Computed values

Formula  Space group  System  Method  Remark  Result  measured
strontium cobalt fluoride (SrCo₂F₆)  P-31m, #162  -  r2SCAN+rVV10  -  density 4.19 g/cm³; energy above competing phases 38 meV/atom; cohesive energy 4.81 eV/atom  -
Cs6K3AlSb4  P63/mmc  -  r2SCAN+rVV10  -  net moment 0.0 μB/atom  -
Cu12VAs3S16  R3c  (11-20) surface  r²SCAN  -  work function 5.5 eV  -
Ca11Al14O32  C2  Ni on Al's site  the study of a defect (r2SCAN, against HSE06's band edges)  -  defect's formation energy in mid-gap, under the growth that favours it 1.21 eV  -
palladium chromium telluride (PdCrTe₄)  P2/m, #10  -  r²SCAN  -  bulk modulus 37 GPa  -
Zn₂TeO₅  C2/c, #15  -  QSGW  -  least direct gap by QSGW 5.37 eV  -
Ga₁₅PN₁₆  Im-3m, #229  -  r2SCANh  -  volume 9 Å³/atom  -
ScAsO₃  P2₁/m, #11  -  r²SCAN  -  bulk modulus 22 GPa  -
intermetallic ScTi₂Rh₂  I4/mmm, #139  interstitial O (Oᵢ)  r²SCAN  -  binding energy of one added O atom 4.35 eV; volume that one added O atom takes up -6.9 Å³; change of the cell's net moment with one O atom added 0.00 μB  -
indium aluminum arsenide (In₃AlAs₄)  I-42m, #121  -  TASK  -  theoretical band gap 1.3 eV  -
CaPt4In6  P-6m2  -  r²SCAN  -  volume 21 Å³/atom  -
IrPdB  Fdd2  (101) surface  the study of adsorption in HSE06+D4 (starting from r2SCAN's structures)  on one of two sides that nearly tie  adsorption energy of S by HSE06+D4 -2.15 eV  -
LiLa2MoO6  P21/c  -  r2SCAN+U  -  shear modulus 52 GPa; Young's modulus 133 GPa  -
LiInTeS  I2₁2₁2₁, #24  -  HSE  -  theoretical band gap 2.5 eV  -
half-Heusler MgCuSb  F-43m  (100) surface  r²SCAN  -  work function 4.0 eV  -
distorted inverse spinel lithium copper vanadate  -  -  r²SCAN  -  largest atomic moment 0.67 μB; magnetisation 0.00 T; lead of parallel spins over the best other order -4 meV per magnetic atom  ordered moment = 0.31 μB (orthorhombically distorted inverse spinel, single crystal, for Cu, elastic neutron diffraction), saturation moment per atom = 0.1643 μB (single crystal, in a saturating field, along c, 1.3 K, pulsed-field magnetisation)